Computed values

crystal  symmetry  case  functional  volume [Å³/atom]  expt.
Mg2RuCu  #123  -  r2SCAN  14.8  -
RuNi2Al3  #164  -  PBEsol  12.3  -
Nb2Se3  #11  +3.6% isotropic strain within the (100) plane  PBEsol  20.3  unstrained Nb2Se3 (P21/m): volume 20.02 Å³/atom (diffraction)
Ta2WSi3C6  #156  -  PET-OMat-S (machine-learned potential)  12.1  -
Ta2C  #140  -  PET-MAD-S 1.6 (machine-learned potential)  12.9  Ta2C (P-3m1): volume 13.77 Å³/atom (293 K, diffraction)
Cu3Tl2SeS  #160  -  BEEF-vdW  23.0  -
VCo2PdN  #123  -  PET-OMat-S (machine-learned potential)  11.3  -
ordered NiPdGe0.5Si0.5  #123  -  MACE-MPA-0 (machine-learned potential)  14.7  -
Mn2Co4AlGe  #123  -  PBEsol  11.3  -
CaSi4O4  I41/amd  -  HSE06  21.4  -
CsHS  #11  -  HSE06  31.9  -
Pb4AgAuO6  #63  pressure: 20 GPa  r2SCAN  13.9  -